formula  space group  case  measured  functional  remark  result
B2 HfRu  Pm-3m  -  -  DFT (PBE)  -  density of states within about 0.2 eV of the Fermi energy 0.231 states/eV per atom; avg. Fermi velocity v$_F$ 6.955 10⁵ m/s; direction-averaged Drude plasma frequency 4.148 eV; ρ × λ (directional average) 23.01 10⁻¹⁶ Ω m²
SnSeTe  -  free-standing 2D crystal  -  PW91  -  density of states within about 0.2 eV of the Fermi energy 0.396 states/eV per atom
MAX-phase GaMo$_2$C  -  -  -  DFT-LDA  -  density of states within about 0.2 eV of the Fermi energy 0.583 states/eV per atom
ReSSe  P63mc  -  -  r2SCAN meta-GGA  -  density of states within about 0.2 eV of the Fermi energy 0.704 states/eV per atom
PbCdH4  P4/mmm  at 4 GPa  -  DFT (PBEsol)  -  density of states within about 0.2 eV of the Fermi energy 0.116 states/eV per atom
LaAu2Si2  I4/mmm  -  -  RPBE  -  density of states within about 0.2 eV of the Fermi energy 0.277 states/eV per atom
ordered Hf$_{0.5}$Ti$_{0.5}$N  C2/m, #12  biaxially strained by +4.5% in the (100) plane, cell otherwise fixed  -  DFT (PBEsol)  -  density of states within about 0.2 eV of the Fermi energy 0.429 states/eV per atom; ΔE vs. the undeformed cell 76.67 meV atom⁻¹; mean in-plane stress (negative in compression) 24.10 GPa
Ge2Ga2Te5  P-3m1  -1.5% biaxial strain in the (0001) plane  -  rev-vdW-DF2  doubtful  density of states within about 0.2 eV of the Fermi energy 0.409 states/eV per atom; ΔE vs. the undeformed cell 3.240 meV atom⁻¹
LiMgGa2Ge2  P3m1  +2.25% shear strain between [0001] and [1-100]  -  DFT (PBEsol)  -  density of states within about 0.2 eV of the Fermi energy 0.290 states/eV per atom; ΔE vs. the undeformed cell 0.771 meV atom⁻¹; shear stress component 0.617 GPa
ordered Si$_{0.5}$Ge$_{0.125}$Sn$_{0.375}$  R3m, #160  (0001) biaxial strain, ε = +1.6%  -  r2SCAN meta-GGA  -  density of states within about 0.2 eV of the Fermi energy 0.131 states/eV per atom
WTaC$_2$  R$\bar{3}$m, #166  [1$\bar{1}$00] axis strained by +1.6%, remaining dimensions unchanged  -  DFT (PBEsol)  -  density of states within about 0.2 eV of the Fermi energy 0.379 states/eV per atom; avg. Fermi velocity v$_F$ 7.276 10⁵ m/s; ΔE vs. the undeformed cell 5.240 meV atom⁻¹; uniaxial tensile stress (negative in compression) 9.639 GPa
HfZr2CN2  P3m1  -  -  rSCAN  -  density of states within about 0.2 eV of the Fermi energy 0.268 states/eV per atom
Bi$_2$LaLi  P4/nmm, #129  uniaxial strain ε = -0.75% along [110]  -  rSCAN  doubtful  density of states within about 0.2 eV of the Fermi energy 0.186 states/eV per atom
Sn$_2$Cu$_2$AuAg$_3$  Pm, #6  biaxially strained by +3% in the (010) plane, cell otherwise fixed  -  DFT (PBEsol)  -  density of states within about 0.2 eV of the Fermi energy 0.277 states/eV per atom; mean in-plane stress (negative in compression) 5.257 GPa
rutile vanadium dioxide  P4$_2$/mnm, #136  -  -  DFT (PBEsol)  -  density of states within about 0.2 eV of the Fermi energy 0.503 states/eV per atom; spin polarisation near the Fermi level 83.02 %
rock-salt SiC  Fm-3m  +3.6% uniaxial strain along [111]  -  revPBE  -  density of states within about 0.2 eV of the Fermi energy 0.160 states/eV per atom; avg. Fermi velocity v$_F$ 5.847 10⁵ m/s
TaSe2  P63/mmc  -  plasma energy = 0.746 eV (along c, from the spectral weight below 2,000 cm⁻¹, by infrared reflectivity, on a single crystal), plasma energy = 0.746 eV (single crystal, along c, polarised reflectivity)  PBE+D3(BJ)  -  density of states within about 0.2 eV of the Fermi energy 0.814 states/eV per atom; direction-averaged Drude plasma frequency 2.826 eV; in-plane Drude plasma frequency 3.341 eV; Drude ħω_p (c-axis component) 1.281 eV; ρ × λ (directional average) 17.39 10⁻¹⁶ Ω m²; (ρλ)_ab 12.41 10⁻¹⁶ Ω m²
B11 AgTi  P4/nmm, #129  -  -  DFT (PBEsol)  -  density of states within about 0.2 eV of the Fermi energy 0.579 states/eV per atom; avg. Fermi velocity v$_F$ 3.849 10⁵ m/s
BiAuHg$_2$  F$\bar{4}$3m, #216  pressurized to 6 GPa  -  PW91  -  density of states within about 0.2 eV of the Fermi energy 0.471 states/eV per atom; avg. Fermi velocity v$_F$ 8.242 10⁵ m/s
Mo$_2$CrTiN$_4$  P3m1, #156  pressurized to 2.5 GPa  -  DFT-LDA  -  density of states within about 0.2 eV of the Fermi energy 0.464 states/eV per atom
Rh$_3$MoZr$_2$  R$\bar{3}$m, #166  -  -  DFT (PBEsol)  -  density of states within about 0.2 eV of the Fermi energy 0.906 states/eV per atom
VBiSe$_4$  P$\bar{6}$m2, #187  -  -  PBE+D3(BJ)  -  density of states within about 0.2 eV of the Fermi energy 0.538 states/eV per atom; spin polarisation near the Fermi level -10.62 %; maximum local spin moment 1.019 Bohr magnetons
CoHgAsBr  P3m1  -  -  DFT-LDA  doubtful  density of states within about 0.2 eV of the Fermi energy 0.394 states/eV per atom
IrRu  P4/mmm, #123  in the NbIr lattice  -  DFT (PBE)  -  density of states within about 0.2 eV of the Fermi energy 1.209 states/eV per atom; avg. Fermi velocity v$_F$ 5.534 10⁵ m/s
HfTiMo2C4  C2/m  -1% uniaxial strain along [010]  -  vdW-DF2  -  density of states within about 0.2 eV of the Fermi energy 0.320 states/eV per atom
PdPt$_3$Ge$_2$Si$_2$  Pm, #6  [100] axis strained by +1.6%, remaining dimensions unchanged  -  r2SCAN+rVV10  -  density of states within about 0.2 eV of the Fermi energy 0.241 states/eV per atom
Ni$_3$RuGeSi$_3$  Pm, #6  -  -  DFT (PBE)  -  density of states within about 0.2 eV of the Fermi energy 0.230 states/eV per atom
Ni$_2$PtMn  R$\bar{3}$m, #166  -  -  DFT-LDA  not the ground state  density of states within about 0.2 eV of the Fermi energy 1.613 states/eV per atom; avg. Fermi velocity v$_F$ 2.428 10⁵ m/s; spin polarisation near the Fermi level 10.96 %; maximum local spin moment 1.694 Bohr magnetons
Pd2TiNiGe2  P-6m2  -  -  DFT (PBE)  -  density of states within about 0.2 eV of the Fermi energy 0.703 states/eV per atom
NbWS$_2$Te$_2$  P$\bar{6}$m2, #187  -  -  DFT (PBE)  -  density of states within about 0.2 eV of the Fermi energy 0.651 states/eV per atom
Ta2RhCoAl4  R-3m  at 12 GPa  -  LAK  -  density of states within about 0.2 eV of the Fermi energy 0.337 states/eV per atom; spin polarisation near the Fermi level 24.11 %; maximum local spin moment 1.423 Bohr magnetons
AlAgPtCo  F$\bar{4}$3m, #216  -  -  DFT (PBEsol)  doubtful  density of states within about 0.2 eV of the Fermi energy 0.882 states/eV per atom; maximum local spin moment 0.859 Bohr magnetons